Simulation summary

Task: estimate the r2SCAN with HSE06 band edges result for a Mn-on-Ga substitution in Ga4SiO8 (C2/m, No. 12) (atomic position 4i: 0.46, 0, 0.28) (remark: further charges may be stable).
Answer: ε(2+/+) − Ev 1.27 eV, Ec − ε(2+/+) 3.33 eV, ε(+/0) − Ev 2.09 eV and Ec − ε(+/0) 2.51 eV

Task: estimate the r2SCAN+rVV10 result for Ba6Pd2Cu (C2/m).
Answer: principal EFG component Vzz at the Pd site -1.56 ×10²¹ V/m², EFG asymmetry (Pd) 0.08, absolute value of eQV_zz/h at the palladium nucleus 25.0 MHz, highest NQR transition frequency for Pd 7.48 MHz, principal EFG component Vzz at the Cu site -0.75 ×10²¹ V/m² and EFG asymmetry (Cu) 0.64

Task: estimate the r2SCAN+SOC result for Mn2AsTe2 (R-3m).
Answer: mL(Mn) with spins along the c direction 0.038 μB, mL(Te) with spins along the c direction 0.044 μB, local orbital moment on Mn for spin quantisation along the a axis 0.039 μB and local orbital moment on Te for spin quantisation along the a axis 0.041 μB

Task: estimate the HSE06+SOC result for Ca3Al2Ge2 (Immm, No. 71).
Answer: undoped Seebeck coefficient at 300 K -1 μV K⁻¹

Task: estimate the r²SCAN result for cubic SrRuO3 (Pm-3m, No. 221).
Answer: spin-wave stiffness 260 meV Å² and micromagnetic exchange stiffness 3.5 pJ/m
In the lab, SrRuO3 (Pnma) shows a spin stiffness of 94.2 meV Å² (at 10 K, by inelastic neutron scattering, on coaligned single crystals).

Task: estimate the r2SCAN+U result for MgFeP4O12 (C2/c) (at 300 K).
Answer: κph ∥ a 2.3 W m-1 K-1, lattice thermal conductivity along [010] 3.1 W m-1 K-1 and lattice part of the thermal conductivity along c 2.5 W m-1 K-1

Q: What does r²SCAN give for Ca8N5 (F-43m)?
A: The net magnetic moment μ is 0.00 μB per atom.

Q: What does HSE06 give for a La-on-Mg antisite defect in LaMg3Bi3 (R-3, No. 148)?
A: The ε(+/0) − Ev is 0.72 eV and the Ec − ε(+/0) is 0.32 eV.

Task: estimate the r2SCAN+SOC result for Hf5ZrFe4 (P4/mmm, No. 123).
Answer: magneto-crystalline anisotropy energy density K_MCA 0.047 MJ/m³ and magnetic anisotropy energy (MAE) 0.013 meV per magnetic atom

Task: estimate the HSE06+SOC result for CB electrons in Ca2Mg2CuP3 (P63/mmc, No. 194).
Answer: maximum S²σ/τ at 300 K 11 ×10¹⁰ W/(m K² s), maximum S²σ/τ at 600 K 29 ×10¹⁰ W/(m K² s) and maximum S²σ/τ at 900 K 52 ×10¹⁰ W/(m K² s)

Task: estimate the r2SCAN+SOC result for ScMn4Si2 (Cmmm).
Answer: magneto-crystalline anisotropy energy density K_MCA 0.35 MJ/m³ and magnetic anisotropy energy (MAE) 0.056 meV per magnetic atom

Q: What does r²SCAN give for a Lu/a-SiO2 gate stack (remark: a learned potential made the glass; the effective work function missed its lab check)?
A: The work of separation with slabs frozen at the interface geometry is 3.404 J/m².

Task: estimate the r²SCAN result for YZrZn2 (P4/mmm, No. 123).
Answer: universal elastic anisotropy (AU) 1.4

Task: estimate the r2SCAN with HSE06 band edges result for PtSn4 on GaN(000-1) (remark: this method failed its lab check).
Answer: ΦBn 1.09 eV and ΦBp 2.06 eV

Task: estimate the HSE06 result for a Bi-on-Mo substitution in 2H-MoS2 (remark: further charges may be stable).
Answer: ε(0/-) − Ev 0.28 eV, Ec − ε(0/-) 1.05 eV, ε(-/2-) − Ev 1.31 eV and Ec − ε(-/2-) 0.02 eV

Task: estimate the r²SCAN result for Ti3V3Ir2 (R32, No. 155).
Answer: principal EFG component Vzz at the Ir site -0.80 ×10²¹ V/m², EFG asymmetry (Ir) 0.00, absolute value of eQV_zz/h at the iridium nucleus 15.8 MHz and highest NQR transition frequency for Ir 7.90 MHz

Task: estimate the GW (G0W0 from r2SCAN) result for delafossite CuRhO2 (R-3m).
Answer: theoretical minimum vertical gap between the valence and conduction bands 2.30 eV, QP renormalization factor Z_VBM 0.69, quasiparticle weight at the conduction band minimum 0.73, theoretical Eg^SOC 1.82 eV and theoretical minimum vertical band gap in the presence of SOC 2.30 eV
As measured, CuRhO2 (R-3m) has a band gap of 1.9 eV (3-layer polytype, powder, absorption edge in diffuse reflectance).

Task: estimate the r²SCAN result for La2Ag3AuZn4 (P-4m2).
Answer: absolute value of eQV_zz/h at the gold nucleus 114 MHz and highest NQR transition frequency for Au 57.2 MHz

Task: estimate the r2SCAN+rVV10 result for SrAu2SiTe4 (I222, No. 23).
Answer: absolute value of eQV_zz/h at the gold nucleus 472 MHz and highest NQR transition frequency for Au 236 MHz

Task: estimate the r2SCAN+rVV10 result for 197Au Mössbauer spectroscopy of CsAuSiSe3 (C2/m, No. 12).
Answer: ΔEQ(Au) -5.56 mm/s, principal EFG component Vzz at the Au site -52.3 ×10²¹ V/m² and EFG asymmetry (Au) 0.06

Q: What does r2SCAN+SOC give for Sn5TeSe4 (C2/m, No. 12) (remark: The undoped crystal's own electrons and holes change the coefficient by 10 μV/K or more up to 10¹⁸ per cm³ at 300 K, up to 10¹⁹ at 600 K and up to 10²⁰ at 900 K, and the second set's often at heavier doping and lower temperature too. Those values, of which some even have their sign reversed, hang on the gap, and on giving electrons and holes the same relaxation time. r2SCAN usually makes a gap too narrow. HSE06 gives these bands a gap of 0.14 eV)?
A: The Seebeck coefficient S of the undoped material at 600 K along the principal axis of lowest conductivity is -35 μV K⁻¹.

Q: What does r2SCAN+rVV10 give for tetragonal NbAs (001)/trigonal Ag2BaS2 (10-11)?
A: The shortest nearest-neighbour distance across the interface is 2.75 Å and the interface dipole Δ is 0.32 eV.

Task: estimate the r2SCAN with HSE06 band edges result for a Sc-on-vanadium antisite defect in ScVO2(SeO3)2 (P21/c, No. 14) (remark: further charges may be stable).
Answer: Ec − ε(2-/3-) 0.42 eV

Q: What does r²SCAN give for Pd3CuAu (C2/c, No. 15)?
A: The principal EFG component Vzz at the Au site is -5.25 ×10²¹ V/m² and the EFG asymmetry (Au) is 0.34.

Task: estimate the r²SCAN result for Au2Ga2Al (P63/mmc, No. 194).
Answer: principal EFG component Vzz at the Au site -19.3 ×10²¹ V/m², EFG asymmetry (Au) 0.00, absolute value of eQV_zz/h at the gold nucleus 255 MHz and highest NQR transition frequency for Au 127 MHz

Q: What does r²SCAN give for Ag3AuO2 (R-3m, No. 166)?
A: The principal EFG component Vzz at the Au site is -35.4 ×10²¹ V/m², the EFG asymmetry (Au) is 0.00, the absolute value of eQV_zz/h at the gold nucleus is 468 MHz and the highest NQR transition frequency for Au is 234 MHz.

Q: What does G0W0 from PBE give for ceria (CeO2) (Fm-3m) (on the r2SCAN structure)?
A: The theoretical minimum vertical gap between the valence and conduction bands is 3.53 eV.
As measured, it has a smallest direct gap of 3.27 eV (cubic fluorite, powder, UV-vis absorption).

Q: What does r2SCAN+SOC give for V2Ni6Ru (C2/m)?
A: The magneto-crystalline anisotropy energy density K_MCA is 0.12 MJ/m³, the magnetic anisotropy energy (MAE) is 0.0086 meV per magnetic atom, the anisotropy field is 1.5 T, the dimensionless magnetic hardness (κ) is 1.86 and the theoretical maximum energy product is 9 kJ/m³.

Q: What does r²SCAN give for Ni7IrPt4 (P-3m1, No. 164)?
A: The ⟨q_Bader⟩(Ni) is 0.25 e, the ⟨q_Bader⟩(Ir) is -0.30 e and the ⟨q_Bader⟩(Pt) is -0.36 e.

Q: What does r2SCAN+SOC give for Ti2MoCo (P4/mmm, No. 123)?
A: The mL(Mo) with spins along the c direction is 0.002 μB, the local orbital moment on Ti for spin quantisation along the a axis is -0.011 μB and the local orbital moment on Mo for spin quantisation along the a axis is 0.000 μB.

Q: What does r2SCAN+SOC give for Rb3Sc3CrSe8 (R-3m, No. 166)?
A: The magneto-crystalline anisotropy energy density K_MCA is -0.033 MJ/m³ and the magnetic anisotropy energy (MAE) is -0.086 meV per magnetic atom.

Q: What does PBE0 give for delafossite CuFeO2 (R-3m, No. 166)?
A: The spin contribution to the Fe magnetic moment is 4.06 μB.
Experimentally, CuFeO2 (R-3m) has an ordered moment of 4.4 μB (delafosite, for Fe).